Simulation summary

MgCdSn2P2As2 (space group P1), +3% axial strain in the [100] direction
functional: hybrid DFT (HSE06)
lattice parameter a: 6.199 angstrom
b-axis lattice constant: 5.962 angstrom
c lattice constant: 7.198 angstrom
mass density: 4.540 g/cm3
mean nearest-neighbour distance: 2.560 angstrom
shortest Cd nearest-neighbour distance: 2.591 angstrom

GeSi5C2 (space group Pmm2)
functional: DFT (r2SCAN)
lattice parameter a: 3.464 angstrom
b-axis lattice constant: 3.472 angstrom
c lattice constant: 9.896 angstrom
mass density: 3.308 g/cm3
mean nearest-neighbour distance: 2.098 angstrom

In3Ga2P4Sb (space group R3m), +1.6% biaxial strain parallel to (0001)
functional: DFT (r2SCAN)
lattice parameter a: 4.197 angstrom
c lattice constant: 50.77 angstrom
mass density: 4.691 g/cm3
mean nearest-neighbour distance: 2.490 angstrom
shortest Ga nearest-neighbour distance: 2.370 angstrom
maximum first-shell Ga–neighbour separation r_max: 2.515 angstrom

Ga5Al2P3Sb4 (space group R3m), at 1.5 GPa
functional: DFT (r2SCAN)
lattice parameter a: 4.110 angstrom
c lattice constant: 70.57 angstrom
mass density: 4.740 g/cm3
mean nearest-neighbour distance: 2.463 angstrom
shortest Al nearest-neighbour distance: 2.353 angstrom
maximum first-shell Al–neighbour separation r_max: 2.580 angstrom

Hf2ZrC2 (space group R-3m)
functional: DFT (PBEsol)
lattice parameter a: 3.282 angstrom
c lattice constant: 23.82 angstrom
mass density: 10.59 g/cm3
mean nearest-neighbour distance: 2.251 angstrom

AcScF6 (space group R-3m), under an applied pressure of 8 GPa
functional: DFT (r2SCAN)
lattice parameter a: 7.061 angstrom
c lattice constant: 7.117 angstrom
mass density: 6.257 g/cm3
mean nearest-neighbour distance: 2.050 angstrom
average distance from the Sc site to its 6 nearest neighbors: 1.976 angstrom

Zr2O (space group Pnnm)
functional: DFT (r2SCAN)
lattice parameter a: 5.164 angstrom
b-axis lattice constant: 5.737 angstrom
c lattice constant: 3.217 angstrom
mass density: 6.915 g/cm3
mean nearest-neighbour distance: 2.287 angstrom
mean bond length at the Zr site for 3-fold coordination: 2.293 angstrom

ZnGaAsS (space group R3m), +0.75% biaxial strain parallel to (0001)
functional: DFT (r2SCAN)
lattice parameter a: 3.951 angstrom
c lattice constant: 19.09 angstrom
mass density: 4.673 g/cm3
mean nearest-neighbour distance: 2.382 angstrom
shortest As nearest-neighbour distance: 2.418 angstrom
maximum first-shell As–neighbour separation r_max: 2.428 angstrom

Hf2TiMnAl3 (space group P6mm), +1% axial strain in the [11-20] direction
functional: DFT (r2SCAN)
remark: doubtful
lattice parameter a: 5.224 angstrom
c lattice constant: 5.117 angstrom
mass density: 7.380 g/cm3
mean nearest-neighbour distance: 2.667 angstrom
shortest Hf nearest-neighbour distance: 2.957 angstrom
maximum first-shell Hf–neighbour separation r_max: 3.302 angstrom

Pb7S2Se2Te3 (space group R-3m)
functional: DFT (r2SCAN)
lattice parameter a: 4.435 angstrom
c lattice constant: 75.92 angstrom
mass density: 7.916 g/cm3
mean nearest-neighbour distance: 3.101 angstrom

Sc2AlN3 (space group C2/m)
functional: hybrid DFT (HSE06)
lattice parameter a: 10.22 angstrom
b-axis lattice constant: 3.088 angstrom
c lattice constant: 8.690 angstrom
mass density: 4.250 g/cm3
mean nearest-neighbour distance: 2.109 angstrom
∠(a, c) of the conventional cell: 115.1 °

SrSbBiO6 (space group P312), +1.5% axial strain in the [11-20] direction
functional: DFT (r2SCAN)
lattice parameter a: 5.428 angstrom
c lattice constant: 5.352 angstrom
mass density: 6.189 g/cm3
mean nearest-neighbour distance: 2.075 angstrom
shortest Bi nearest-neighbour distance: 2.107 angstrom
maximum first-shell Bi–neighbour separation r_max: 2.119 angstrom

HfTa2Nb3C6 (space group P4mm)
functional: DFT (r2SCAN)
lattice parameter a: 3.185 angstrom
c lattice constant: 13.47 angstrom
mass density: 10.83 g/cm3
mean nearest-neighbour distance: 2.227 angstrom

BaNbP2O8 (space group C2/m)
functional: DFT (r2SCAN)
lattice parameter a: 8.418 angstrom
b-axis lattice constant: 5.320 angstrom
c lattice constant: 7.859 angstrom
mass density: 3.979 g/cm3
mean nearest-neighbour distance: 1.673 angstrom
∠(a, c) of the conventional cell: 94.72 °

Na3TeF (space group Pm-3m), under an applied pressure of 6 GPa
functional: DFT (r2SCAN)
lattice parameter a: 4.463 angstrom
mass density: 4.027 g/cm3
mean nearest-neighbour distance: 2.416 angstrom
shortest Te nearest-neighbour distance: 3.156 angstrom
maximum first-shell Te–neighbour separation r_max: 3.156 angstrom
change in cell volume: -12.60 %
experimental value: Na3TeF (Pm-3m) at ambient pressure: a = 4.703 Å (powder, X-ray diffraction)

Pb2CdS2Se (space group P-3m1)
functional: DFT (r2SCAN)
lattice parameter a: 4.146 angstrom
c lattice constant: 10.19 angstrom
mass density: 7.336 g/cm3
mean nearest-neighbour distance: 2.897 angstrom
shortest Cd nearest-neighbour distance: 2.794 angstrom
maximum first-shell Cd–neighbour separation r_max: 2.794 angstrom

Mg3Zn2Se2Te3 (space group R3m)
functional: DFT (PBEsol)
lattice parameter a: 4.296 angstrom
c lattice constant: 53.33 angstrom
mass density: 4.351 g/cm3
mean nearest-neighbour distance: 2.589 angstrom
shortest Mg nearest-neighbour distance: 2.567 angstrom
maximum first-shell Mg–neighbour separation r_max: 2.785 angstrom

VS2 (space group R3m)
functional: r2SCAN+D3(BJ)
lattice parameter a: 3.169 angstrom
c lattice constant: 17.96 angstrom
mass density: 3.668 g/cm3
mean nearest-neighbour distance: 2.351 angstrom
shortest S nearest-neighbour distance: 2.350 angstrom
maximum first-shell S–neighbour separation r_max: 2.353 angstrom

Fe3CoMn2 (space group P4/mmm), at 10 GPa
functional: DFT (PBEsol)
remark: doubtful
lattice parameter a: 2.407 angstrom
c lattice constant: 10.28 angstrom
mass density: 9.375 g/cm3
mean nearest-neighbour distance: 2.407 angstrom
shortest Fe nearest-neighbour distance: 2.407 angstrom
maximum first-shell Fe–neighbour separation r_max: 2.422 angstrom

cinnabar-type HgO, +1.5% biaxial strain parallel to (11-20)
functional: r2SCAN+D3(BJ)
lattice parameter a: 3.616 angstrom
c lattice constant: 8.892 angstrom
mass density: 10.87 g/cm3
lattice strain perpendicular to the (11-20) planes: -1.353 %
experimental value: unstrained HgO (trigonal, P3121): a = 3.577, c = 8.681 Å, density = 11.14 g/cm³

Ca2Cu4Te3Se (space group Cm), under an applied pressure of 1.5 GPa
functional: hybrid DFT (HSE06)
remark: doubtful: two programs disagree under PBEsol
lattice parameter a: 16.00 angstrom
maximum first-shell Cu–neighbour separation r_max: 2.901 angstrom

scheelite SrWO4 (space group I41/a)
functional: DFT (r2SCAN)
lattice parameter a: 5.431 angstrom
c lattice constant: 11.93 angstrom
mass density: 6.330 g/cm3
mean nearest-neighbour distance: 1.918 angstrom
shortest W nearest-neighbour distance: 1.786 angstrom
maximum first-shell W–neighbour separation r_max: 1.786 angstrom
experimental value: a = 5.417, c = 11.951 Å (powder, diffraction), density = 6.372 g/cm³ (tetragonal, X-ray)

Ru3Pt2Ni (space group P4/mmm)
functional: DFT (r2SCAN)
lattice parameter a: 2.686 angstrom
c lattice constant: 11.30 angstrom
mass density: 15.32 g/cm3
mean nearest-neighbour distance: 2.611 angstrom
shortest Pt nearest-neighbour distance: 2.686 angstrom
maximum first-shell Pt–neighbour separation r_max: 2.756 angstrom

Ba2ZnH6 (space group P-3m1), -1.2% biaxial strain in the (0001) plane
functional: DFT (r2SCAN)
lattice parameter a: 5.456 angstrom
c lattice constant: 4.588 angstrom
mass density: 4.859 g/cm3
mean nearest-neighbour distance: 2.037 angstrom
shortest Ba nearest-neighbour distance: 2.727 angstrom
maximum first-shell Ba–neighbour separation r_max: 2.872 angstrom

Y2SSeH2 (space group P-3m1)
functional: DFT (r2SCAN)
lattice parameter a: 3.804 angstrom
c lattice constant: 7.635 angstrom
mass density: 5.049 g/cm3
mean nearest-neighbour distance: 2.432 angstrom

InGa2P2As (space group I-4m2), under an applied pressure of 2 GPa
functional: DFT (r2SCAN)
lattice parameter a: 3.968 angstrom
c lattice constant: 16.96 angstrom
mass density: 4.863 g/cm3
mean nearest-neighbour distance: 2.403 angstrom
shortest In nearest-neighbour distance: 2.513 angstrom
maximum first-shell In–neighbour separation r_max: 2.513 angstrom

Cu4Al (space group C2/m)
functional: DFT (r2SCAN)
lattice parameter a: 8.125 angstrom
b-axis lattice constant: 3.604 angstrom
c lattice constant: 5.739 angstrom
mass density: 7.823 g/cm3
mean nearest-neighbour distance: 2.552 angstrom
∠(a, c) of the conventional cell: 134.7 °

TiNbSe4 (space group P2/m), -2% biaxial strain parallel to (001)
functional: r2SCAN+D3(BJ)
lattice parameter a: 5.962 angstrom
b-axis lattice constant: 3.433 angstrom
c lattice constant: 6.219 angstrom
mass density: 5.958 g/cm3
mean nearest-neighbour distance: 2.545 angstrom
shortest Ti nearest-neighbour distance: 2.535 angstrom

CaZn7O8 (space group P3m1)
functional: DFT (r2SCAN)
lattice parameter a: 6.602 angstrom
c lattice constant: 5.250 angstrom
mass density: 5.243 g/cm3
mean nearest-neighbour distance: 1.979 angstrom
shortest Zn nearest-neighbour distance: 1.943 angstrom
maximum first-shell Zn–neighbour separation r_max: 2.005 angstrom

CdAs2 (space group I4122), -2.25% axial strain in the [110] direction
functional: hybrid DFT (HSE06)
lattice parameter a: 7.971 angstrom
c lattice constant: 4.746 angstrom
mass density: 5.778 g/cm3
mean nearest-neighbour distance: 2.526 angstrom
shortest As nearest-neighbour distance: 2.431 angstrom
maximum first-shell As–neighbour separation r_max: 2.725 angstrom
experimental value: unstrained CdAs2 (I4122): density = 5.8 g/cm³ (directly measured); unstrained CdAs2 (tetragonal, I4122): a = 7.954, c = 4.678 Å (300 K)

Sc2PN (space group P4/mmm)
functional: DFT (r2SCAN)
lattice parameter a: 3.496 angstrom
c lattice constant: 4.989 angstrom
mass density: 3.674 g/cm3
mean nearest-neighbour distance: 2.472 angstrom
shortest N nearest-neighbour distance: 2.472 angstrom
maximum first-shell N–neighbour separation r_max: 2.495 angstrom

CoMnB (space group Fmmm)
functional: DFT (r2SCAN)
lattice parameter a: 4.192 angstrom
b-axis lattice constant: 7.196 angstrom
c lattice constant: 7.034 angstrom
mass density: 7.806 g/cm3
mean nearest-neighbour distance: 2.134 angstrom
mean bond length at the Mn site for 15-fold coordination: 2.476 angstrom